Q: What does GFN1-xTB (tight binding) give for Nb2WMoSe8 (Imm2) (-3% (010) biaxial strain)?
A: The density of states within about 0.4 eV of the Fermi level is 0.605 states/eV per atom.

Task: estimate the DFT (PBE) result for Hf3Si4N7 (Immm).
Answer: density 8.909 g/cm³, mean distance to the nearest neighbour 1.969 Å, lattice constant a 2.805 Å, lattice constant b 4.475 Å, lattice constant c 22.16 Å and mean distance from the Si site to its 6 nearest neighbours 2.038 Å

In the lab, SrHfO3 (Pnma) shows a band gap of 6.1 eV (film, spectroscopic ellipsometry).
Q: What does HSE06 hybrid DFT give for SrHfO3 (P4mm)?
A: The calculated smallest direct gap is 5.699 eV.

Task: estimate the DFT (PBEsol) result for CoNi2B3 (C2/m) (at 3 GPa).
Answer: density of states within about 0.4 eV of the Fermi level 0.366 states/eV per atom

Task: estimate the r2SCAN meta-GGA result for ScCu2InO4 (C2/m) (+3% biaxial strain in the (010) plane, other dimensions held).
Answer: calculated smallest direct gap 1.311 eV

Task: estimate the PBE+D4 result for a 2D form of ZnHgBr4 (biaxially strained in plane by +3.6%).
Answer: electron affinity 4.96 eV

Task: estimate the SCAN result for MgCuO2 (P4mm) (remark: doubtful: it includes the strain energy of another functional's geometry).
Answer: formation energy -1.59 eV per atom

Task: estimate the r2SCAN meta-GGA result for NbVO5 (Pmn2_1) (-3% [010] uniaxial strain).
Answer: uniaxial stress, positive in tension -5.130 GPa

Task: estimate the BLYP result for Fe3PdN (Pm-3m) (+2.4% (001) biaxial strain).
Answer: density of states within about 0.2 eV of the Fermi level 0.850 states/eV per atom, spin polarisation near the Fermi level -75.65 %, largest spin moment on one atom 2.564 μB, energy relative to the unstrained cell 11.35 meV/atom and mean in-plane stress, positive in tension 5.865 GPa

Task: estimate the r2SCAN meta-GGA result for Al2InGaS6 (P-6m2).
Answer: density 3.483 g/cm³, mean distance to the nearest neighbour 2.443 Å, lattice constant a 3.932 Å, lattice constant c 15.35 Å and mean distance from the Al site to its 6 nearest neighbours 2.562 Å

Task: estimate the PET-OMat-S (machine-learned potential) result for Zr4Al2CN (P-3m1).
Answer: shear modulus (Hill average) 82.48 GPa, Young's modulus (Hill average) 202.3 GPa, elastic constant C11 232.1 GPa, elastic constant C12 75.21 GPa, elastic constant C13 67.07 GPa and elastic constant C33 227.0 GPa

Task: estimate the r²SCAN0 result for CaMg3H8 (Immm) (under an applied pressure of 6 GPa).
Answer: calculated smallest direct gap 5.496 eV

Q: What does DFT (PBE) give for ReAg (Pm-3m)?
A: The density of states within about 0.2 eV of the Fermi level is 0.975 states/eV per atom and the mean Fermi velocity is 4.882 10⁵ m/s.

Q: What does SevenNet-0 (machine-learned potential) give for Ti4WC5 (R-3m) (+2% uniaxial strain along [0001])?
A: The volume is 10.3 Å³ per atom.

Q: What does HSE06@PBE give for Li2TaNbO6 (R3) (+3.6% shear strain between [0001] and [1-100])?
A: The calculated smallest direct gap is 5.993 eV.

Q: What does HSE06@PBE give for MgAl2O4 spinel (Fd-3m)?
A: The calculated band gap is 7.08 eV.

Q: What does r2SCAN meta-GGA give for Cd2GeSiO6 (R3)?
A: The lattice constant a is 5.000 Å, the lattice constant c is 15.01 Å, the density is 6.465 g/cm³, the mean distance to the nearest neighbour is 1.891 Å, the shortest distance from Cd to its first shell of neighbours is 2.183 Å and the longest distance from Cd to its first shell of neighbours is 2.187 Å.

Q: What does LDA (VWN) give for Mn4AuZn3 (P4/mmm)?
A: The density of states within about 0.2 eV of the Fermi level is 0.730 states/eV per atom, the spin polarisation near the Fermi level is -33.72 % and the largest spin moment on one atom is 3.490 μB.

Q: What does EAM (force field) give for PdNi7 (C2/m)?
A: The volume is 11.5 Å³ per atom.

Task: estimate the PET-MAD-S 1.6 (machine-learned potential) result for YLuF6 (P2/m).
Answer: formation energy -4.40 eV per atom

Q: What does rev-vdW-DF2 give for TaSSe (P-6m2) (on the lattice of ReSSe)?
A: The density of states within about 0.2 eV of the Fermi level is 0.897 states/eV per atom.

Q: What does DFT-LDA give for Ni2AuSn (P42/mmc) (remark: doubtful: it includes the strain energy of another functional's geometry)?
A: The formation energy is 0.00 eV per atom.

Q: What does Stillinger-Weber (force field) give for CdHg5Te6 (P31m)?
A: The volume is 33.7 Å³ per atom.

When ZnGeN2 (Pna21) is measured, the volume is 11.40 Å³/atom (diffraction).
Q: What does DFT (PBEsol) give for ZnGeN2 (P3m1)?
A: The volume is 11.5 Å³ per atom.

Q: What does RPBE give for Tl2Na3Ag3Se4 (Cm) (remark: doubtful)?
A: The mean electron effective mass is 0.57 electron masses.

Task: estimate the vdW-DF-C09 result for Cu2Al2S3Se (C2).
Answer: formation energy -0.88 eV per atom

Q: What does DFT-LDA give for La2RuTiO6 (Fm-3m)?
A: The lattice constant a is 7.757 Å, the density is 7.438 g/cm³, the mean distance to the nearest neighbour is 2.079 Å, the shortest distance from Ti to its first shell of neighbours is 1.905 Å and the longest distance from Ti to its first shell of neighbours is 1.905 Å.

Q: What does DFT (PBE) give for ZnSiN2 (P3m1) (at 4.5 GPa)?
A: The volume is 10.5 Å³ per atom.

In the lab, Ti (P63/mmc) shows a bulk modulus of 108 GPa (hcp).
Q: What does DFT (PBEsol) give for alpha-Ti (P6_3/mmc)?
A: The bulk modulus is 120 GPa.

Task: estimate the DFT (PBE) result for Li2AuGa (F-43m).
Answer: density of states within about 0.2 eV of the Fermi level 0.298 states/eV per atom and mean Fermi velocity 10.38 10⁵ m/s

Task: estimate the DFT (PBE) result for GaAlO3 (Pm-3m).
Answer: density 4.835 g/cm³, mean distance to the nearest neighbour 1.991 Å, lattice constant a 3.677 Å and mean distance from the Ga site to its 12 nearest neighbours 2.600 Å

Q: What does DFT (PBE) give for zinc blende ZnSe (F-43m)?
A: The birefringence (extraordinary less ordinary index) is 0.000.